Calculated properties

In experiments on B2S3 (P21/c), the formation enthalpy is -60.3 kcal/mol, or -0.523 eV/atom (298.15 K, crystalline). According to DFT (LDA), monoclinic B2S3 [P21/c] has a formation energy of -0.38 eV/atom. According to RPBE, LaCuOTe [P4/nmm] has a formation energy of -1.81 eV/atom. According to PET-OMATPES (a learned potential that was trained on r2SCAN), at its own relaxed structure and not DFT's, Lu5Sn3 [P63/mcm] has a formation energy of -0.77 eV/atom. In the lab, Rb2CO3 (P21/c) shows a formation enthalpy of -1136 kJ/mol, or -1.9623 eV/atom (298 K). At the DFT-r2SCAN level, Rb2CO3 [P21/c] shows a formation energy of -1.88 eV/atom. At the B3LYP level, Cs2HgCl4 [Pnma] shows a formation energy of -1.57 eV/atom. According to DFT (LDA), PtSe<sub>2</sub> [P-3m1] has a formation energy of -0.42 eV/atom. When Fe2P (P-62m) is measured, the formation enthalpy is -39 kcal/mol (298 K). According to HSE06+D3, Fe<sub>2</sub>P [P-62m] has a formation energy of -0.32 eV/atom. At the rev-vdW-DF2 level, AlVTe<sub>2</sub>O<sub>8</sub> [P2<sub>1</sub>/c] shows a formation energy of -1.95 eV/atom. As measured, ReSi (P213) has a formation enthalpy of -52.9 kJ/mol (298 K). At the r2SCAN+D4 level, ReSi [P213] shows a formation energy of -0.32 eV/atom. Experiment gives Mg3Al2Si3O12 (Ia-3d) a formation enthalpy of -6286.5 kJ/mol (pyrope, 298 K, assessed for consistency with phase equilibria). At the r2SCAN+rVV10 level, Mg3Al2Si3O12 [Ia-3d] shows a formation energy of -3.17 eV/atom. According to HSEsol, VMoO<sub>5</sub> [P4/n] has a formation energy of -2.23 eV/atom. At the revPBE level, TbScO<sub>3</sub> [Pnma] shows a formation energy of -3.35 eV/atom. According to BLYP, Li<sub>2</sub>In<sub>2</sub>GeSe<sub>6</sub> [Cc] has a formation energy of -0.73 eV/atom. Experiment gives Co2FeGe (Fm-3m) a formation enthalpy of -46.39 kJ/mol (powder, 298 K, high-temperature direct synthesis calorimetry). According to RPA, Heusler Co<sub>2</sub>FeGe [Fm-3m] (with r2SCAN cell and atomic positions) (remark: from ferromagnetic hcp Co) has a formation energy of -0.15 eV/atom. Measurements on Cr2(SO4)3 (R-3) find a formation enthalpy of -695.7 kcal/mol, or -1.775 eV/atom (298 K). According to DFT-PBEsol, Cr<sub>2</sub>(SO<sub>4</sub>)<sub>3</sub> [R-3] has a formation energy of -1.58 eV/atom. In the lab, FeAl2O4 (Fd-3m) shows a formation enthalpy of -2.9543 eV/atom (298 K). At the PBE+D3 level, hercynite (FeAl<sub>2</sub>O<sub>4</sub>) (remark: D3 may have made this false) shows a formation energy of -2.45 eV/atom. According to r2SCANh, NaCl-type TmTe (4f electrons not frozen in the core) has a formation energy of -1.79 eV/atom. As measured, ZrCl4 (P2/c) has a formation enthalpy of -980.52 kJ/mol (polycrystal, 298.15 K, chlorination calorimetry). At the LAK level, ZrCl<sub>4</sub> [P2/c] shows a formation energy of -2.20 eV/atom. When PtAs2 (Pa-3) is measured, the formation enthalpy is -176 kJ/mol (give or take 0.051, at 298 K, from decomposition pressures by torsion effusion). According to rVV10, sperrylite (PtAs<sub>2</sub>) has a formation energy of -0.45 eV/atom. In experiments on RbH2PO4 (I-42d), the formation enthalpy is -1569.7 kJ/mol (298 K). According to revTPSS, RbH2PO4 [I-42d] has a formation energy of -1.76 eV/atom. In experiments on ScPd (Pm-3m), the formation enthalpy is -179 kJ/mol. According to LAK, ScPd [Pm-3m] has a formation energy of -0.78 eV/atom. At the DFT-PBE level, orthorhombic EuMnO<sub>3</sub> shows a formation energy of -2.39 eV/atom. At the LAK level, YCo<sub>3</sub>B<sub>2</sub> [P6/mmm] shows a formation energy of -0.20 eV/atom. At the DFT-PBE level, marcasite-type CrSb<sub>2</sub> shows a formation energy of 0.05 eV/atom.